First-principles data

* tetragonal CrO (space group P4₂/mmc, tetragonal): GGA-PBEsol volume 10.8 Å³ per atom
* monoclinic ZrSn₂PtSe₈ (space group C2/m, monoclinic), shear strain of +3% between the [001] and [010] directions: r²SCAN computed smallest direct gap 0.452 eV
* orthorhombic B₂NAs (space group Cmm2, orthorhombic): PBE+D3(BJ) energy of formation 0.13 eV per atom
* tetragonal YScInN₃ (space group I4mm, tetragonal), (100) in-plane biaxial strain of -1%: MACE-MPA-0 (machine-learned potential) energy relative to the unstrained cell 2.643 meV/atom, mean in-plane stress, positive in tension -3.287 GPa
* trigonal TaReS₃Te (space group P3m1, trigonal): GGA-PBEsol (remark: doubtful: it includes the strain energy of another functional's geometry) energy of formation -0.50 eV per atom
* Rb2PbO3 (space group Cmc21), -3% biaxial strain in the (001) plane: GGA-PBE lattice constant a 10.82 Å, lattice constant b 7.242 Å, lattice constant c 6.219 Å, density 5.808 g/cm³, mean distance to the nearest neighbour 2.338 Å, shortest distance from O to its first shell of neighbours 2.041 Å [experiment: Rb2PbO3 (Cmc21): a = 10.838, b = 7.494, c = 6.011 Å (diffraction, on the paper's own axes); unstrained Rb2PbO3 (Pnma): density = 5.69 g/cm³ (directly measured, not X-ray density)]
* trigonal GaAlAsSb (space group P3m1, trigonal), -1.6% uniaxial deformation along [0001]: GW (G0W0@PBE) computed smallest direct gap 0.748 eV
* monoclinic ZrPt₂NiSi₄ (space group Pm, monoclinic): r²SCAN density of states within about 0.2 eV of the Fermi level 0.489 states/eV per atom
* WMoSTe3 (space group P3m1): rVV10 volume 24.5 Å³ per atom
* InBPAs (space group Pmm2): GGA-PBEsol volume 18.7 Å³ per atom
* monoclinic In₄AlP₅ (space group Cm, monoclinic), -0.75% uniaxial deformation along [010]: PBEsol+D3(BJ) mean electron mass 0.09 electron masses
* tetragonal Ba₂HfZrO₆ (space group P4/mmm, tetragonal): PBEsol+U volume 14.5 Å³ per atom
* ZnIn₂S₄, 2D sheet, uniaxial ε = -1.5% along the shortest lattice translation: PET-OMat-S (machine-learned potential) energy relative to the unstrained cell 1.190 meV/atom, uniaxial stress, positive in tension -1.367 N/m
* TiSiO4 (space group P-3m1): r²SCAN computed smallest direct gap 3.765 eV
* cubic HfO₂: GGA-PBE energy of formation -3.48 eV per atom [experiment: HfO2 (monoclinic, P21/c): formation enthalpy = -1140 kJ/mol (298 K)]
* tetragonal PbTiO₃ (space group P4mm, tetragonal): r²SCAN0 computed band gap 4.24 eV
* WMoO₆, 2D sheet, -1% equibiaxial in-plane strain: GGA-PBE (remark: doubtful) ionization potential 8.58 eV
* cubic KRbCo₂F₆ (space group Fm3̄m, cubic): GGA-PBE volume 14.1 Å³ per atom
* tetragonal Ge₃Si (space group P4̄m2, tetragonal), +1.5% uniaxial deformation along [100]: Tersoff (force field) volume 22.1 Å³ per atom
* trigonal Ag₃AuI₄ (space group P3m1, trigonal): PBE+D3 (remark: doubtful: it includes the strain energy of another functional's geometry) energy of formation -0.29 eV per atom
* scheelite-type SrMoO₄, shear strain of +1.5% between the [001] and [110] directions: GGA-PBE mean distance to the nearest neighbour 1.920 Å, shortest distance from O to its first shell of neighbours 1.783 Å, longest distance from O to its first shell of neighbours 1.785 Å
* GeS (space group Cmcm): rev-vdW-DF2 density 4.311 g/cm³, mean distance to the nearest neighbour 2.387 Å, lattice constant a 3.866 Å, lattice constant b 10.80 Å, lattice constant c 3.865 Å, mean distance from the Ge site to its 5 nearest neighbours 2.666 Å [experiment: GeS (amorphous): density = 3.31 g/cm³ (red-brown form, specific gravity)]
* cubic SrSnO₃ (space group Pm3̄m, cubic): GGA-PBEsol density 6.333 g/cm³, mean distance to the nearest neighbour 2.196 Å, lattice constant a 4.055 Å, mean distance from the Sr site to its 5 nearest neighbours 2.867 Å [experiment: SrSnO3 (perovskite, Pnma): density = 6.434 g/cm³ (from unit-cell volume)]
* tetragonal Al₃As₂Sb (space group I4̄m2, tetragonal): LDA bulk modulus 67 GPa
* monoclinic MgSn₃O₄ (space group Cm, monoclinic), at 5 GPa: GGA-PBEsol density 6.107 g/cm³, mean distance to the nearest neighbour 2.035 Å, mean distance from the Sn site to its 4 nearest neighbours 2.323 Å
* CdHgZnTe3 (space group Cm): r²SCAN+rVV10 hole mass (harmonic mean over directions) 0.133 m_e
* monoclinic Sn₃Si₅ (space group Pm, monoclinic): WC density of states within about 0.4 eV of the Fermi level 0.175 states/eV per atom
* hexagonal SbBN₂ (space group P6̄m2, hexagonal), with the lattice vectors of AlBN₂: rev-vdW-DF2 mean distance to the nearest neighbour 1.665 Å, mean distance from the Sb site to its 3 nearest neighbours 1.665 Å
* rock-salt ZrN (space group Fm-3m): rev-vdW-DF2 bulk modulus 258 GPa [experiment: bulk modulus = 216 GPa (single crystal, from measured single-crystal elastic constants)]
* Cd4HgSe5 (space group P63mc): MACE-MPA-0+D3(BJ) (machine-learned potential) bulk modulus 44 GPa
* monoclinic InAlSb₂ (space group Cm, monoclinic), with the lattice vectors of InGaSb₂: AM05 (remark: doubtful) mean Fermi velocity 8.911 10⁵ m/s
* WV2S6, sheet: LDA net moment 0.00 μB per atom